Simulation summary

Compound & Symmetry & Case & Theory & Remark & Result & measured \\
\hline
Fe$_{6}$Co & No. 166 & (0001) slab, 11.3 Å thick film & MEAM (force field) & - & surface energy 2.63 J/m2 & - \\
CaMgPd$_{2}$Ga$_{2}$ & No. 164 & - & PBEsol & doubtful & density of states within about 0.4 eV of the Fermi level 0.428 states/eV per atom & - \\
TiRh$_{4}$Al$_{5}$ & No. 123 & (110) slab, 4.2 Å thick film & PBEsol & - & density of states within about 0.2 eV of the Fermi level 0.740 states/eV per atom & - \\
LaRhGa & No. 129 & - & PBEsol & - & computed band gap 0.00 eV & - \\
CaMgS$_{2}$ & No. 63 & - & PBEsol & - & computed smallest direct gap 2.938 eV & - \\
rhombohedral Sb & - & gold on a lattice site, doped with 3.12% gold & HSE06 & - & density of states within about 0.4 eV of the Fermi level 0.233 states/eV per atom & - \\
MnRh3Al4 & P4/mmm & - & PBEsol & - & density of states within about 0.4 eV of the Fermi level 0.420 states/eV per atom; spin polarisation near the Fermi level -44.67 %; largest spin moment on one atom 1.653 μB & - \\
Sc$_{3}$SnO & No. 127 & (100) slab, 12.3 Å thick film & r2SCAN & - & mean distance to the nearest neighbour 2.330 Å; distance between the film's outermost nuclei 11.65 Å; shortest distance between two atoms 2.011 Å & - \\
Y$_{2}$TeSe & No. 99 & (110) slab, 8.7 Å thick film & HSE06 & - & work function 2.68 eV & - \\
Mg$_{4}$Hf$_{2}$Zr$_{2}$Cu$_{3}$AgIn$_{4}$ & No. 35 & - & PBEsol & doubtful & density of states within about 0.4 eV of the Fermi level 0.477 states/eV per atom & - \\
MnCo$_{2}$Sn & No. 225 & - & HSE03 & - & density of states within about 0.4 eV of the Fermi level 0.573 states/eV per atom; spin polarisation near the Fermi level -58.81 %; largest spin moment on one atom 4.094 μB & ordered moment 4 μB (L2_1, for Mn) \\
SrSc$_{2}$O$_{4}$ & No. 63 & - & MACE-MPA-0 (machine-learned potential) & - & volume 12.9 Å³/atom & - \\
ZrSe$_{2}$ & No. 166 & free-standing 2D crystal, 2-layer & N12-SX & - & computed smallest direct gap 1.979 eV & bulk ZrSe2 (P-3m1): smallest direct gap 1.61 eV \\
La2VIr4Si3 & P-4m2 & Ge substituting for Si (5-fold site), 1 in 9 & LDA & - & density of states within about 0.4 eV of the Fermi level 0.702 states/eV per atom; largest spin moment on one atom 0.003 μB & - \\
WTi$_{8}$CrC$_{10}$ & No. 12 & neutral antisite tungsten on the titanium sublattice (site 2 of 4), 40-atom host supercell & r2SCAN & - & density of states within about 0.4 eV of the Fermi level 0.248 states/eV per atom; spin polarisation near the Fermi level 2.89 %; net spin moment of the cell 4.615 μB; largest spin moment on one atom 2.151 μB & - \\
KAu$_{2}$AsO$_{4}$ & No. 121 & - & LDA & - & formation energy -0.87 eV/atom & - \\
Mn$_{6}$ZnGeN$_{2}$ & No. 123 & neutral antisite zinc on the germanium sublattice, 40-atom host supercell & HSEsol & - & net spin moment of the cell 87.69 μB; largest spin moment on one atom 3.535 μB & - \\
TiCoSi & No. 189 & magnesium replacing titanium, doped with 16.7% magnesium & r2SCAN & - & reflectance at 589 nm 55.39 %; refractive index at 589 nm 3.387; extinction coefficient at 589 nm 3.335; refractive index at 193 nm 1.938; extinction coefficient at 193 nm 2.040 & - \\
InGaLu$_{2}$O$_{6}$ & No. 12 & - & LAK & doubtful: it includes the strain energy of another functional's geometry & energy of mixing from GaLuO3 and InLuO3 in the Cmcm structure 12.25 meV/atom & - \\
Co$_{2}$Ag$_{2}$Cu$_{3}$ & No. 12 & - & MACE-MPA-0 (machine-learned potential) & - & formation energy 0.22 eV/atom & - \\
Zr$_{2}$PtSi$_{2}$ & No. 12 & hafnium replacing zirconium, sublattice concentration 1/14 & HSE06 & - & substitution energy 0.29 eV & - \\
Ba$_{2}$InTe$_{4}$ & No. 11 & (100) slab, 7.8 Å thick film & r2SCAN & - & surface energy 0.39 J/m2 & - \\
Pb$_{2}$Sb$_{2}$O$_{4}$ICl & No. 38 & - & MS0 & - & hole mass (harmonic mean over directions) 2.220 m_e; energy of mixing from PbSbO2I and PbSbO2Cl in the Cmcm structure 12.91 meV/atom & - \\
LiFeSnPbO$_{6}$ & No. 146 & - & SevenNet-0 (machine-learned potential) & - & bulk modulus 93 GPa & - \\